Simulation summary

Crystal & Space group & System & Theory & Result & observed \\
\hline
elpasolite cesium sodium lanthanum chloride & Fm$\bar{3}$m, cubic & - & GGA-PBE & a-axis lattice constant 11.15 Å; crystallographic density D$_x$ 3.068 g/cm³; average nearest-neighbour interatomic distance 3.012 Å & a = 10.992 Å (elpasolite (cubic K2NaAlF6 type), powder X-ray diffraction); Cs2NaLaCl6 (elpasolite, Fm-3m): density 3.26 g/cm³ (single crystal, Ce-doped) \\
GaAuSeTe & P3m1, trigonal & - & GGA-PBEsol & a-axis lattice constant 4.283 Å; lattice parameter c 6.873 Å; crystallographic density D$_x$ 7.199 g/cm³; average nearest-neighbour interatomic distance 2.508 Å & - \\
Al$_5$ScN$_6$ & C2/m, monoclinic & uniaxial [010] strain of +2% & GGA-PBEsol & a-axis lattice constant 5.033 Å; b 8.949 Å; lattice parameter c 5.030 Å; crystallographic density D$_x$ 4.088 g/cm³; average nearest-neighbour interatomic distance 2.008 Å; d$_{min}$(Sc–first shell) 2.136 Å & - \\
B$_6$AlSb$_7$ & Cm, monoclinic & uniaxial [100] strain of -1.2% & GGA-PBE & a-axis lattice constant 16.56 Å; b 3.825 Å; lattice parameter c 9.400 Å; crystallographic density D$_x$ 5.667 g/cm³; average nearest-neighbour interatomic distance 2.312 Å; d$_{min}$(Sb–first shell) 2.288 Å & - \\
SbNiS$_3$ & C2/m, monoclinic & at a pressure of 1.5 GPa & rVV10 & a-axis lattice constant 6.729 Å; b 10.69 Å; lattice parameter c 6.029 Å; crystallographic density D$_x$ 4.651 g/cm³; average nearest-neighbour interatomic distance 2.379 Å; d$_{min}$(S–first shell) 2.326 Å & - \\
EuHfS3 & Pnma & - & PBE+U & a-axis lattice constant 7.102 Å; b 9.726 Å; lattice parameter c 6.704 Å & - \\
Ni$_3$PtGe$_4$ & Pm, monoclinic & - & GGA-PBE & a-axis lattice constant 5.471 Å; b 3.560 Å; lattice parameter c 5.977 Å; crystallographic density D$_x$ 9.437 g/cm³; average nearest-neighbour interatomic distance 2.395 Å; angle between the a and c axes of the conventional cell 90.13 ° & - \\
alpha-silicon nitride & - & - & GGA-PBE & a-axis lattice constant 7.812 Å; lattice parameter c 5.662 Å; crystallographic density D$_x$ 3.114 g/cm³; average nearest-neighbour interatomic distance 1.740 Å & a = 7.752 Å (α, X-ray diffraction), density 3.2 g/cm³ (α, ceramic, hot pressed) \\
ordered W$_{0.5}$Mo$_{0.5}$Si$_2$ & Cmme, orthorhombic & - & r2SCAN meta-GGA & a-axis lattice constant 4.539 Å; b 7.811 Å; lattice parameter c 9.076 Å; crystallographic density D$_x$ 8.094 g/cm³; average nearest-neighbour interatomic distance 2.585 Å & - \\
SrTiO$_3$ (strontium titanate) & Amm2, orthorhombic & at a pressure of 3 GPa & GGA-PBEsol & a-axis lattice constant 3.876 Å; b 5.481 Å; lattice parameter c 5.480 Å; crystallographic density D$_x$ 5.235 g/cm³; average nearest-neighbour interatomic distance 2.093 Å; d$_{min}$(Sr–first shell) 2.732 Å & SrTiO3 (perovskite, Pm-3m) at ambient pressure: density 5.12 g/cm³ (from unit-cell volume) \\
ordered BaZr$_{0.5}$Ti$_{0.5}$O$_3$ & P4/mmm, tetragonal & - & GGA-PBE & a-axis lattice constant 5.817 Å; lattice parameter c 4.150 Å; crystallographic density D$_x$ 6.028 g/cm³; average nearest-neighbour interatomic distance 2.201 Å; d$_{min}$(Ti–first shell) 1.993 Å; distance from Ti to its farthest first-shell neighbor 2.075 Å & - \\
VCaGeO$_5$ & C2/c, monoclinic & - & PBE+U & a-axis lattice constant 6.762 Å; b 8.953 Å; lattice parameter c 7.135 Å; angle between the a and c axes of the conventional cell 113.8 ° & - \\
Sm2NiAlO6 (samarium nickel aluminum oxide) & P4/mmm & pressure: 4.5 GPa & GGA-PBE & a-axis lattice constant 3.754 Å; lattice parameter c 7.435 Å; crystallographic density D$_x$ 7.646 g/cm³; average nearest-neighbour interatomic distance 2.018 Å & - \\
VTi$_3$O$_8$ & P$\bar{4}$m2, tetragonal & at a pressure of 7.5 GPa & GGA-PBE & a-axis lattice constant 3.760 Å; lattice parameter c 9.320 Å; crystallographic density D$_x$ 4.064 g/cm³; average nearest-neighbour interatomic distance 1.914 Å; d$_{min}$(V–first shell) 1.903 Å; distance from V to its farthest first-shell neighbor 1.927 Å & - \\
GaAl2BN4 & P-6m2 & at 1 GPa & PBE+D3(BJ) & a-axis lattice constant 3.044 Å; lattice parameter c 11.62 Å; crystallographic density D$_x$ 3.394 g/cm³; average nearest-neighbour interatomic distance 1.757 Å; d$_{min}$(Al–first shell) 1.757 Å; distance from Al to its farthest first-shell neighbor 1.757 Å & - \\
HgCdPCl & Pmm2, orthorhombic & - & GGA-PBE & a-axis lattice constant 4.505 Å; b 4.521 Å; lattice parameter c 5.799 Å; crystallographic density D$_x$ 5.334 g/cm³; average nearest-neighbour interatomic distance 2.538 Å; d$_{min}$(Hg–first shell) 2.442 Å & - \\
ordered InP$_{0.6}$As$_{0.4}$ & Cm, monoclinic & - & r2SCAN meta-GGA & a-axis lattice constant 14.04 Å; b 4.234 Å; lattice parameter c 10.37 Å; crystallographic density D$_x$ 5.061 g/cm³; average nearest-neighbour interatomic distance 2.574 Å; angle between the a and c axes of the conventional cell 119.5 ° & - \\
AlCuAg$_2$ & P$\bar{6}$m2, hexagonal & at a pressure of 4 GPa & r2SCAN meta-GGA & a-axis lattice constant 2.817 Å; lattice parameter c 17.33 Å; crystallographic density D$_x$ 8.543 g/cm³; average nearest-neighbour interatomic distance 2.641 Å & - \\
Co$_4$ZrSc & F$\bar{4}$3m, cubic & - & GGA-PBEsol & a-axis lattice constant 6.766 Å; crystallographic density D$_x$ 7.976 g/cm³; average nearest-neighbour interatomic distance 2.524 Å & - \\
Se (selenium) & Pmma, orthorhombic & (001) in-plane biaxial strain of +3% & r2SCAN+D3(BJ) & a-axis lattice constant 8.532 Å; b 2.781 Å; lattice parameter c 4.071 Å; crystallographic density D$_x$ 5.431 g/cm³; average nearest-neighbour interatomic distance 2.624 Å; d$_{min}$(Se–first shell) 2.624 Å & unstrained Se (granular): density 4.8 g/cm³ \\
tetragonal hafnium oxide & - & (001) in-plane biaxial strain of +4.5% & GGA-PBEsol & a-axis lattice constant 3.712 Å; lattice parameter c 5.059 Å; crystallographic density D$_x$ 10.03 g/cm³; average nearest-neighbour interatomic distance 2.099 Å; d$_{min}$(O–first shell) 2.099 Å; distance from O to its farthest first-shell neighbor 2.685 Å & unstrained HfO2 (phase not stated): density 10.2 g/cm³ \\
monoclinic cobalt monogermanide & - & (001) in-plane biaxial strain of +0.8% & DFT-LDA & a-axis lattice constant 11.53 Å; b 3.701 Å; lattice parameter c 4.797 Å; crystallographic density D$_x$ 8.658 g/cm³; average nearest-neighbour interatomic distance 2.352 Å; d$_{min}$(Co–first shell) 2.335 Å & CoGe (C2/m): a = 11.65, b = 3.807, c = 4.945 Å (on the paper's own axes); unstrained CoGe (Ni3Sn4 type, C2/m): density 8.24 g/cm³ (pycnometric) \\
Pb2SeSO6 & Pm & +2% equibiaxial strain in (010) & GGA-PBEsol & a-axis lattice constant 4.591 Å; b 5.338 Å; lattice parameter c 6.569 Å; crystallographic density D$_x$ 6.684 g/cm³; average nearest-neighbour interatomic distance 1.811 Å; d$_{min}$(Pb–first shell) 2.513 Å & - \\
B20 cobalt monosilicide & P2$_1$3, cubic & - & GGA-PBEsol & a-axis lattice constant 4.399 Å; crystallographic density D$_x$ 6.791 g/cm³; average nearest-neighbour interatomic distance 2.305 Å; minimum nearest-neighbour distance for Co 2.305 Å & a = 4.45 Å (cP8), density 6.58 g/cm³ \\
Fe$_2$KAs$_2$ & I4/mmm, tetragonal & - & GGA-PBEsol & a-axis lattice constant 3.688 Å; lattice parameter c 13.86 Å; crystallographic density D$_x$ 5.296 g/cm³; average nearest-neighbour interatomic distance 2.513 Å; d$_{min}$(K–first shell) 3.334 Å; distance from K to its farthest first-shell neighbor 3.925 Å & a = 3.841, c = 13.837 Å (ThCr2Si2-type tetragonal (122-type), powder) \\
LiH (lithium hydride) & Fm$\bar{3}$m, cubic & (111) in-plane biaxial strain of -3.6% & GGA-PBEsol & a-axis lattice constant 3.890 Å; crystallographic density D$_x$ 0.898 g/cm³; average nearest-neighbour interatomic distance 1.945 Å; d$_{min}$(H–first shell) 1.945 Å; distance from H to its farthest first-shell neighbor 1.945 Å; (111) out-of-plane strain 0.319 % & unstrained LiH (NaCl type, Fm-3m): a = 4.086 Å; unstrained LiH (rock-salt, Fm-3m): density 0.8 g/cm³ \\
WZr$_3$HfC$_5$ & R3m, rhombohedral & - & GGA-PBEsol & a-axis lattice constant 3.239 Å; lattice parameter c 39.76 Å; crystallographic density D$_x$ 9.597 g/cm³; average nearest-neighbour interatomic distance 2.275 Å; d$_{min}$(Hf–first shell) 2.283 Å; distance from Hf to its farthest first-shell neighbor 2.309 Å & - \\
HfN (hafnium nitride) & P6$_3$/mmc, hexagonal & at 5 GPa, starting from the P63/mmc structure & GGA-PBEsol & a-axis lattice constant 3.102 Å; lattice parameter c 5.349 Å; crystallographic density D$_x$ 14.34 g/cm³; average nearest-neighbour interatomic distance 2.235 Å; minimum nearest-neighbour distance for Hf 2.235 Å & HfN (Fm-3m) at ambient pressure: density 14 g/cm³ \\
Mo$_2$WN$_3$ & C2/m, monoclinic & (001) in-plane biaxial strain of +1% & GGA-PBEsol & a-axis lattice constant 14.87 Å; b 2.857 Å; lattice parameter c 5.647 Å; crystallographic density D$_x$ 11.56 g/cm³; average nearest-neighbour interatomic distance 2.163 Å; d$_{min}$(W–first shell) 2.156 Å & - \\
Sc2In3Al2N7 & R3m & - & r2SCAN meta-GGA & a-axis lattice constant 3.155 Å; lattice parameter c 53.98 Å; crystallographic density D$_x$ 6.279 g/cm³; average nearest-neighbour interatomic distance 2.197 Å; d$_{min}$(Al–first shell) 2.125 Å; distance from Al to its farthest first-shell neighbor 2.140 Å & - \\
L10 PdCo & - & AFM stacking of FM (001) layers & GGA-PBE & a-axis lattice constant 2.699 Å; lattice parameter c 3.671 Å; crystallographic density D$_x$ 10.27 g/cm³; average nearest-neighbour interatomic distance 2.648 Å & - \\
Ni$_2$Pd & P6$_3$/mmc, hexagonal & at a pressure of 2.5 GPa & GGA-PBEsol & a-axis lattice constant 4.113 Å; lattice parameter c 4.914 Å; crystallographic density D$_x$ 10.32 g/cm³; average nearest-neighbour interatomic distance 2.402 Å; d$_{min}$(Pd–first shell) 2.375 Å; distance from Pd to its farthest first-shell neighbor 2.674 Å & - \\